DFT results

[bond-order (force field)] CdZnTe₂ [P3m1], (0001)-plane biaxial strain: -0.5%: strain energy = 0.159 meV atom⁻¹, avg. in-plane stress (+ = tension) = -0.279 GPa
[PET-OMAD-S+D3(BJ) (machine-learned potential)] KNbO₃ [Amm2], [100] axis strained uniaxially by -2%: volume = 12.5 Å³/atom; vs experiment: unstrained KNbO3 (Amm2): volume = 12.94 Å³/atom (diffraction)
[rev-vdW-DF2] Re₄SeTe₇ [P3m1]: volume = 25.2 Å³/atom
[r2SCAN] B2 CoAl: density of electronic states g(E) within roughly 0.2 eV on either side of the Fermi level = 0.379 states/eV per atom, Fermi velocity averaged over the Fermi surface = 3.442 10⁵ m/s, spin polarisation in the vicinity of the Fermi level = 56.66 %, maximum local spin moment = 0.149 μ_B
[PBE+D3(BJ)] Hf3ZrSe8 [P-1]: volume = 24.3 Å³/atom
[SevenNet-l3i5 (machine-learned potential)] SnGeSi₂O₈ [P2/m] (remark: without LO-TO splitting): ω_max(Γ) = 881 cm^-1
[HSE06@PBE] cubic LaAlO₃ [Pm3̄m], (111)-plane biaxial strain: +1.2%: theoretical smallest valence-to-conduction band gap at the same k-point = 5.232 eV; vs experiment: unstrained LaAlO3 (perovskite, R-3c): band gap = 5.6 eV
[PBE] Ga₅InN₆ [P2/m]: mass per unit volume = 7.170 g/cc, mean nearest-neighbour distance = 2.077 Å, lattice parameter along the a axis = 5.485 Å, unit-cell edge length b = 3.052 Å, unit-cell edge length c = 7.576 Å, angle β between the conventional lattice vectors a and c = 91.47 °
[PET-OMat-S (machine-learned potential)] PtPd5 [Pmmm] (remark: without LO-TO splitting): ω_max(Γ) = 205 cm^-1
[GFN1-xTB (tight binding)] WMoS₂Se₂ [P6̄m2] (remark: doubtful: it relaxed to a cell whose proportions differ from the given one's by over 8%): softest optical mode frequency at q = 0 (negative if unstable) = 24.31 cm^-1
[rVV10] SnTiS₂Se₂ [P3m1], (0001)-plane biaxial strain: -1%: lattice parameter along the a axis = 3.650 Å, unit-cell edge length c = 12.00 Å, mass per unit volume = 4.662 g/cc, mean nearest-neighbour distance = 2.578 Å, smallest first-neighbour distance of titanium = 2.463 Å, longest Ti bond length in the first coordination shell = 2.632 Å
[PET-OMAD-S (machine-learned potential)] Hf₂MoN₃ [P3̄m1]: c44 = 185.8 GPa, Poisson's ratio νH in the Hill approximation = 0.350, polycrystalline longitudinal elastic wave velocity vl = 5.591 km/s, speed of sound (shear waves, polycrystal) = 2.685 km/s, ΘD (elastic) = 405.3 K
[LDA] HfSiO₄ [F4̄3m]: volume = 22.6 Å³/atom; vs experiment: HfSiO4 (I41/amd): volume = 10.73 Å³/atom (diffraction)
[PBE] Ca₂ZrFeO₆ [Fm3̄m]: density of electronic states g(E) within roughly 0.2 eV on either side of the Fermi level = 0.350 states/eV per atom, spin polarisation in the vicinity of the Fermi level = -100 %, maximum local spin moment = 1.676 μ_B
[AM05] 3C-GaP: volume = 20.5 Å³/atom; vs experiment: volume = 20.24 Å³/atom (diffraction)
[LDA] CdO, 2D sheet (remark: doubtful): E_vac − EF = 4.58 eV
[LDA] wurtzite AlAs: theoretical smallest valence-to-conduction band gap at the same k-point = 1.803 eV; vs experiment: AlAs (zincblende, F-43m): smallest direct gap = 3.02 eV (300 K, earlier measurement quoted from literature)
[LDA] CsVMo₂O₈ [P3̄m1], at p = 8 GPa: total magnetic moment per atom = 0.15 Bohr magnetons per atom
[PBE] GaB2As3 [Imm2], +1% biaxial strain in the (001) plane, other dimensions held: directionally averaged hole effective mass (harmonic mean) = 0.195 m_0, strain energy = 2.472 meV atom⁻¹, avg. in-plane stress (+ = tension) = 2.315 GPa
[PET-MAD-S 1.6 (machine-learned potential)] Ba₃ZrTi₂O₉ [Pmm2]: volume = 13.7 Å³/atom
[r2SCAN] HfZrSe4 [I-4m2], +1.5% uniaxial strain along [001]: theoretical smallest valence-to-conduction band gap at the same k-point = 0.489 eV
[PBE] K₂PtC₂ [P3̄m1]: softest optical mode frequency at q = 0 (negative if unstable) = 51.67 cm^-1
[PBE] CsCl-type LaMg, biaxially strained by +1% in the (110) plane, cell otherwise fixed: density of electronic states g(E) within roughly 0.2 eV on either side of the Fermi level = 1.081 states/eV per atom, Fermi velocity averaged over the Fermi surface = 3.310 10⁵ m/s, strain energy = 1.601 meV atom⁻¹, avg. in-plane stress (+ = tension) = 0.827 GPa
[PBEsol] Cr₂O₃ [R3̄c], (112̄0)-plane biaxial strain: +0.5%: volume = 9.4 Å³/atom; vs experiment: unstrained Cr2O3 (R-3c): volume = 9.64 Å³/atom (diffraction)